First-principles data

- La3Co3Ni3As5P (space group P1), middle pair: PBEsol average DOS within approximately ±0.4 eV of the Fermi level 0.609 states/eV per atom
- tetragonal MgHfNi₂ (space group P4/mmm): PBEsol average DOS within approximately ±0.4 eV of the Fermi level 0.703 states/eV per atom
- beta-ZnP2 (space group P21/c): r²SCAN a 8.810 Å, unit-cell parameter b 7.264 Å, c 7.535 Å [experiment: a = 8.863, b = 7.288, c = 7.56 Å (on the paper's own axes)]
- monoclinic Hf₂VS₄Te₂ (space group C2/m): MS-PBEl (remark: doubtful: the run may have ended in a false, metastable or unconverged electronic or spin state) average DOS within approximately ±0.4 eV of the Fermi level 0.605 states/eV per atom, largest atomic spin magnetic moment 0.000 μ_B